First-principles data

We ran CHGNet 0.3.0+D3(BJ) (machine-learned potential) on InGaP2 in P3m1 (+1.5% shear strain between [11-20] and [1-100]) and found that its strain-induced change in total energy is 0.101 meV per atom and its τ is 0.121 GPa.

We ran PBEsol on InGaAlN3 in P3m1, trigonal and found that its formation energy is -0.59 eV/atom.

When Ir4CoCu4Al7 in Cmm2, orthorhombic is calculated with PBE, the magnetic moment is 0.15 μB per atom.

When ordered Si1.5Ge0.5Ga in F222, orthorhombic is calculated with PET-OMat-S (machine-learned potential), the minimum optical phonon frequency ω_min at the Γ point (imaginary modes negative) is -45.70 cm⁻¹.

When GeSe2 in P-3m1, trigonal is calculated with MS2, the DOS near E_F (about ±0.2 eV) is 0.181 states/eV per atom and the mean Fermi speed is 2.994 10⁵ m/s.

When zinc-blende CdSe in F-43m is calculated with RPBE, the Hill shear modulus is 13.78 GPa, the Hill Young's modulus E_H is 37.04 GPa, the elastic constant C44 is 20.02 GPa, the isotropic aggregate V_S is 1.658 km/s and the Debye temperature from elastic wave velocities is 175.2 K. As measured, CdSe (F-43m) has a Young's modulus of 53 GPa (film, on GaSb (211)B substrate, nanoindentation). As measured, CdSe (P63mc) has a shear modulus of 15.3 GPa, a transverse speed of sound of 1.54 km/s (300 K) and a Debye temperature of 180 K.

When rock-salt AgF (uniaxial [001] strain of +1.2%) is calculated with PET-MAD-S 1.6 (machine-learned potential), the strain-induced change in total energy is 0.382 meV per atom and the uniaxial stress (tension positive) is 0.589 GPa.

We ran LDA on Sn4PbGeSe6 in C2/m, monoclinic and found that its formation energy is -0.41 eV/atom.

We ran PBEsol on Pr3InN in Pm-3m (+1.6% biaxial strain in the (001) plane) and found that its DOS near E_F (about ±0.2 eV) is 4.886 states/eV per atom, its spin polarisation in the vicinity of the Fermi level is 88.02 %, its largest atomic spin magnetic moment is 2.009 μB, its strain-induced change in total energy is 1.998 meV per atom and its half-trace of the in-plane stress tensor (compression negative) is 2.096 GPa.

We ran PBE on InGaAl2S6 in R3, rhombohedral and found that its ρ_calc is 3.741 g/cc, its mean distance to the closest neighbouring atom is 2.414 Å, its unit-cell edge length a is 6.252 Å, its cell length c is 16.95 Å and its d_avg (S site to first-shell neighbours) is 2.478 Å.

We ran PBEsol on zinc-blende GaN in F-43m, cubic (uniaxial [111] strain of +1.5%) and found that its volume is 11.5 Å^3/atom. Experimentally, unstrained GaN (P63mc) has a volume of 11.52 Å³/atom (diffraction).

We ran PBEsol on ScN in Fm-3m, cubic (keeping the InN lattice) and found that its longitudinal wave speed c_L in a polycrystal is 8.484 km/s, its isotropic aggregate V_S is 5.446 km/s and its Debye temperature from elastic wave velocities is 765.8 K. In the lab, unstrained ScN (Fm-3m) shows a Debye temperature of 721 K.

When ordered AlP0.4As0.6 in Imm2, orthorhombic is calculated with GFN1-xTB (tight binding), the Debye temperature from elastic wave velocities is 376.1 K.

When 1T-SnSe2 in P-3m1, trigonal is calculated with PBE+D3(BJ), the elastic constant C33 is 30.74 GPa and the elastic constant C44 is 10.75 GPa.

We ran PBE on Ga2Al2N3As in Cm, monoclinic and found that its ρ_calc is 4.609 g/cc, its mean distance to the closest neighbouring atom is 1.994 Å, its unit-cell edge length a is 12.66 Å, its unit-cell parameter b is 3.343 Å, its cell length c is 5.981 Å and its ∠(a, c) of the conventional cell is 117.9 deg.

We ran r²SCAN on ZrVW in Imma (-1.5% biaxial strain in the (001) plane) and found that its DOS near E_F (about ±0.2 eV) is 1.119 states/eV per atom.

When Pb3ZrTi2O9 in Pmm2 (+1% biaxial strain in the (001) plane) is calculated with PBEsol, the strain-induced change in total energy is 1.419 meV per atom and the half-trace of the in-plane stress tensor (compression negative) is 1.750 GPa.

We ran LDA on LuPb2 in I4/mmm, tetragonal (remark: doubtful) and found that its mean Fermi speed is 6.349 10⁵ m/s.

We ran PET-OMat-S (machine-learned potential) on Fe3Ni3C2 in C2 (-3% uniaxial strain along [001]) and found that its volume is 9.8 Å^3/atom.

We ran SCAN on YSc2In2N5 in Amm2, orthorhombic (remark: doubtful: it includes the strain energy of another functional's geometry) and found that its ΔE relative to the I4mm configuration is -0.636 meV per atom.

When Na3AsSe3 in P213 is calculated with PBE, the ρ_calc is 3.473 g/cc, the mean distance to the closest neighbouring atom is 2.691 Å, the unit-cell edge length a is 8.997 Å and the ⟨d⟩ from the As site to its 3 NNs is 2.436 Å. As measured, it has a = 8.925 Å (single crystal, single-crystal X-ray diffraction).

When Sn4PbGe3 in Pm, monoclinic (+1.5% shear, axes [010] and [001]) is calculated with LAK, the computed VBM–CBM gap is 0.00 eV.

When cubic BaZrO3 (uniaxial [111] strain of +1.6%) is calculated with LDA, the volume is 14.5 Å^3/atom. As measured, unstrained BaZrO3 (Pm-3m) has a volume of 14.73 Å³/atom (diffraction).

When Pb2ZrTaO6 in Fm-3m, cubic is calculated with PBEsol, the ρ_calc is 9.459 g/cc, the mean distance to the closest neighbouring atom is 2.189 Å, the unit-cell edge length a is 8.191 Å and the ⟨d⟩ from the Zr site to its 6 NNs is 2.095 Å.

We ran PBEsol on a freestanding sheet of CdSnO2 (keeping the PbSnO2 lattice) and found that its electron affinity χ is 3.08 eV.

When PbSi5N8 in R-3m, rhombohedral (biaxially strained by +4.5% in the (0001) plane) is calculated with HSE06@PBE, the computed minimum direct energy gap is 1.976 eV.

When SrTiN2 in P4/nmm, tetragonal (pressurized to 5 GPa) is calculated with MACE-MPA-0+D3(BJ) (machine-learned potential), the volume is 13.9 Å^3/atom.

When MgZnSSe in P3m1 (at 3 GPa) is calculated with r²SCAN, the hole conductivity effective mass (directional harmonic mean) is 0.454 mₑ.

We ran PBE on K3NaCu4Mo4N8 in I-4m2, tetragonal (pressurized to 1.5 GPa) and found that its unit-cell edge length a is 7.271 Å, its cell length c is 12.21 Å, its ρ_calc is 4.582 g/cc, its mean distance to the closest neighbouring atom is 2.150 Å, its shortest N–neighbor distance in the first coordination shell is 1.962 Å and its longest N–X distance (X = first-shell neighbor) is 2.149 Å.

We ran PBE+U on CdCo7O8 in Cm, monoclinic and found that its volume is 12.7 Å^3/atom.

When CuFCl in F-43m is calculated with HSE06, the largest atomic spin magnetic moment is 0.527 μB.

When NbP in I41md (+1% biaxial strain in the (001) plane) is calculated with PBEsol (remark: without LO-TO splitting), the highest-frequency Γ mode without LO–TO splitting is 387 cm⁻¹. Experimentally, unstrained NbP (non-centrosymmetric body-centred tetragonal (NbAs type), I41md) has a highest zone-centre phonon of 389.2 cm⁻¹ (single crystal, 300 K, polarized micro-Raman).